Calculations on Cu2FeTiSe4 in I-42m with PBEsol yield an atomic volume of 21.0 A^3/atom.
With MACE-MPA-0 (machine-learned potential), we obtain for Ba2YTaO6 in Fm-3m an atomic volume of 15.6 A^3/atom.
When Cs2PtCl4 (Cmcm) is measured, the volume is 37.50 Å³/atom (diffraction). With PBE, we obtain for Cs2PtCl4 in P4/mmm an atomic volume of 39.7 A^3/atom.
Calculations on PbWS2Se2 in P2/m with rev-vdW-DF2 yield an atomic volume of 23.0 A^3/atom.